{"formula": "Sr3Pd4In2", "sg": "C2/m", "xc": "r²SCAN", "second-order elastic constant C46 [GPa]": 3.5}
{"formula": "Sr2Bi2Ti2OF2", "sg": "I4/mmm, tetragonal", "xc": "r²SCAN", "second-order elastic constant C11 [GPa]": 134, "second-order elastic constant C12 [GPa]": 59.2, "second-order elastic constant C13 [GPa]": 44.0, "second-order elastic constant C33 [GPa]": 77.7, "second-order elastic constant C44 [GPa]": 45.1, "second-order elastic constant C66 [GPa]": 48.8}
{"formula": "Zr2NbPt9", "sg": "P4/mmm", "xc": "r²SCAN", "occupation n_4d per Zr atom": 2.9, "band center ε_4d − EF of occupied Zr states [eV]": -4.60, "occupation n_4d per Nb atom": 4.1, "band center ε_4d − EF of occupied Nb states [eV]": -4.16, "occupation n_5d per Pt atom": 8.9, "band center ε_5d − EF of occupied Pt states [eV]": -4.48}
{"formula": "C4H12ORe", "sg": "C2/c, monoclinic", "xc": "r2SCAN+rVV10", "average Re Bader charge [e]": 1.98, "average H Bader charge [e]": 0.03, "average C Bader charge [e]": -0.37, "average O Bader charge [e]": -0.90}
{"formula": "HfZrTiIr", "sg": "Imm2", "xc": "r²SCAN", "Zr quadrupolar coupling magnitude [MHz]": 38.4, "highest ν_NQR(Zr) [MHz]": 11.5, "EFG Vzz (Ti) [×10²¹ V/m²]": 2.66, "quadrupole asymmetry parameter for titanium": 0.56, "Ti quadrupolar coupling magnitude [MHz]": 15.9, "highest ν_NQR(Ti) [MHz]": 3.29}
{"formula": "ScAgGe2", "sg": "P4/mmm, tetragonal", "xc": "r²SCAN", "average Bader volume of Sc [Å^3]": 11.2, "average Bader volume of Ag [Å^3]": 18.9, "average Bader volume of Ge [Å^3]": 20.7}
{"formula": "Tl2Pt2O7", "sg": "Fd-3m, cubic", "xc": "r²SCAN", "occupation n_6s per Tl atom": 0.9, "normalized first moment of the occupied Tl 6s projected density of states about the VBM [eV]": -5.50, "occupation n_6p per Tl atom": 0.7, "normalized first moment of the occupied Tl 6p projected density of states about the VBM [eV]": -3.71, "occupation n_5d per Pt atom": 7.6, "normalized first moment of the occupied Pt 5d projected density of states about the VBM [eV]": -3.77}
{"formula": "Ag2CuI3", "sg": "Cmc21, orthorhombic", "xc": "r2SCAN+rVV10", "average Ag Bader charge [e]": 0.33, "average Cu Bader charge [e]": 0.38, "average I Bader charge [e]": -0.35}
{"formula": "CaAuGa3", "sg": "I4mm, tetragonal", "xc": "r²SCAN", "remark": "metallic, and in good metals electrons carry most of the heat", "B/G": 2.56, "longitudinal elastic wave velocity (vl) [km/s]": 3.87, "transverse speed of sound [km/s]": 1.96, "average sound speed v_avg [km/s]": 2.20, "T_Debye [K]": 242, "κ_min [W/(m·K)]": 0.59}
{"formula": "CrTaO4", "sg": "P2/c, monoclinic", "xc": "r2SCAN+U", "EFG Vzz (Cr) [×10²¹ V/m²]": -0.31, "quadrupole asymmetry parameter for chromium": 0.26, "Cr quadrupolar coupling magnitude [MHz]": 1.12, "highest ν_NQR(Cr) [MHz]": 0.566, "EFG Vzz (Ta) [×10²¹ V/m²]": 16.5, "quadrupole asymmetry parameter for tantalum": 0.30}
{"formula": "LaNi6Ga6", "sg": "Immm, orthorhombic", "xc": "r²SCAN", "electronic DOS at the Fermi energy [per eV per atom]": 0.53}
{"formula": "2-MnP4", "sg": "P-1", "xc": "r²SCAN", "electron band mass [m_e]": 1.20}
{"formula": "CuC3H6S3I", "sg": "P-1, triclinic", "xc": "r2SCAN+rVV10", "cell volume per atom [Å^3/atom]": 14.6, "experimental value": "volume 15.49 Å³/atom (293 K, diffraction)"}
{"formula": "Rb3DyBi2Te6", "sg": "C2/m, monoclinic", "xc": "r2SCAN+rVV10", "ΔEf [eV atom⁻¹]": -1.03}
{"formula": "La6Y5Sc", "sg": "Immm, orthorhombic", "xc": "r²SCAN", "second-order elastic constant C44 [GPa]": 31.0, "second-order elastic constant C55 [GPa]": 28.6, "second-order elastic constant C66 [GPa]": 31.2}
{"formula": "Na2Cd2Se2S", "sg": "C2/m, monoclinic", "xc": "r2SCAN+rVV10", "average Na Bader charge [e]": 0.86, "average Cd Bader charge [e]": 0.80, "average Se Bader charge [e]": -1.03, "average S Bader charge [e]": -1.26}
{"formula": "2H delafossite CuAlO2", "xc": "r²SCAN", "occupation n_3d per Cu atom": 9.6, "normalized first moment of the occupied Cu 3d projected density of states about the VBM [eV]": -1.70, "occupation n_3p per Al atom": 0.7, "normalized first moment of the occupied Al 3p projected density of states about the VBM [eV]": -5.96, "occupation n_2p per O atom": 5.2, "normalized first moment of the occupied O 2p projected density of states about the VBM [eV]": -5.13}
{"formula": "Ta5W4Cr", "sg": "P4/mmm, tetragonal", "xc": "r²SCAN", "μ0M [T]": 0.056, "DOS spin polarization at EF [%]": -20}
{"formula": "V5Mo4Ru", "sg": "P4/mmm, tetragonal", "xc": "r²SCAN", "G-modulus [GPa]": 80.5, "Young modulus [GPa]": 218, "ν": 0.35, "crystal density [g/cm^3]": 8.71, "bulk modulus B [GPa]": 246, "universal anisotropy index A^U": 1.1}
{"formula": "Mg5Pd6Zn", "sg": "Immm, orthorhombic", "xc": "r²SCAN", "average Bader volume of Mg [Å^3]": 5.4, "average Bader volume of Pd [Å^3]": 24.0, "average Bader volume of Zn [Å^3]": 12.6}
{"formula": "Ba2LaPd", "sg": "P4/nmm, tetragonal", "xc": "r²SCAN", "magnetization M [μ_B/atom]": 0.02}
{"formula": "Fe(SeO3)2", "sg": "P21/c, monoclinic", "xc": "r2SCAN+U", "second-order elastic constant C44 [GPa]": 48.2, "second-order elastic constant C55 [GPa]": 31.3, "second-order elastic constant C66 [GPa]": 15.4, "second-order elastic constant C15 [GPa]": 9.4, "second-order elastic constant C25 [GPa]": 1.4, "second-order elastic constant C35 [GPa]": -1.1}
{"formula": "TlAcI", "sg": "R-3m, rhombohedral", "xc": "r2SCAN+rVV10", "average Bader volume of Tl [Å^3]": 34.7, "average Bader volume of Ac [Å^3]": 28.9, "average Bader volume of I [Å^3]": 53.8}
{"formula": "BaGd2CoO5", "sg": "Immm, orthorhombic", "xc": "HSE06", "calculated Eg^dir [eV]": 3.15}